Simulation summary

Formula & Space group & System & Functional & Cell volume per atom [Å³ per atom] & observed \\
\hline
Fe1 I6 Sr2 & Fm$\bar{3}$m & under an applied pressure of 2 GPa & PET-OMat-S (machine-learned potential) & 33.3 & - \\
Al4 Sr1 & I4/mmm & - & r2SCAN meta-GGA & 22.2 & - \\
TiO$_{2}$-II & Pbcn & biaxially strained by -1.5% in the (001) plane & PET-OMAD-S (machine-learned potential) & 9.9 & unstrained TiO2 (P42/mnm): volume = 10.41 Å³/atom (diffraction) \\
Cl3 P3 Sb2 V2 & Pmm2 & under an applied pressure of 2 GPa & AM05 & 20.9 & - \\
Co4 Ni1 Si10 & I4/m & biaxially strained by -0.75% in the (001) plane & DFT (PBEsol) & 12.5 & - \\
Co3NiSi8 & Pm-3m & -1% uniaxial strain along [110] & PET-OMat-S (machine-learned potential) & 12.8 & - \\
Hf1 Nb1 Si4 Ti2 & Pmm2 & under an applied pressure of 3 GPa & DFT (PBE) & 15.4 & - \\
orthorhombic MgGeN2 & Pna21 & - & r2SCAN meta-GGA & 11.7 & - \\
GdRu2Ge2 & I4/mmm & +0.5% biaxial strain in the (001) plane & DFT (PBEsol) & 17.6 & - \\
Ga1 P2 Y1 & P3m1 & - & DFT (PBE) & 26.3 & - \\
ordered Sc$_{0.5}$In$_{0.5}$N & P4/mmm & -1.5% axial strain in the [001] direction & DFT (PBEsol) & 11.8 & - \\
Ba2ZrRuO6 & P4/mmm & - & DFT (PBEsol) & 13.7 & - \\
Cr1 Ta1 Te4 & P2/m & - & DFT-LDA & 24.6 & - \\
ScNbO4 & P-4m2 & - & PW91 & 10.8 & - \\
anatase HfO2 & I41/amd & - & PET-OMAD-S (machine-learned potential) & 13.8 & HfO2 (P21/c): volume = 11.53 Å³/atom (diffraction) \\
Fe1 Pt3 & P4/mmm & -1.6% axial strain in the [001] direction & SevenNet-0 (machine-learned potential) & 14.6 & unstrained Fe1 Pt3 (Pm-3m): volume = 14.42 Å³/atom (diffraction) \\
WC-type VC & - & - & GFN1-xTB (tight binding) & 8.9 & VC (Fm-3m): volume = 9.14 Å³/atom (diffraction) \\
O8 Ta1 V3 & Cmmm & - & CHGNet 0.3.0 (machine-learned potential) & 10.9 & - \\
In3GaSe3S & P3m1 & - & PET-OMAD-S+D3(BJ) (machine-learned potential) & 25.4 & - \\
TiSi & Cmmm & - & optB88-vdW & 14.9 & - \\
PbAl2ZrO6 & I-42m & - & DFT (PBEsol) & 10.3 & - \\
Cd1 Hg1 Se4 Zn2 & P3m1 & biaxially strained by +3% in the (0001) plane & PET-OMAD-S (machine-learned potential) & 26.3 & - \\
Si2 W1 & Fm$\bar{3}$m & - & WC & 16.8 & Si2 W1 (I4/mmm): volume = 13.48 Å³/atom (diffraction) \\
Cd3 S2 Se2 Zn1 & Pm & biaxially strained by +2.4% in the (001) plane & Stillinger-Weber (force field) & 25.8 & - \\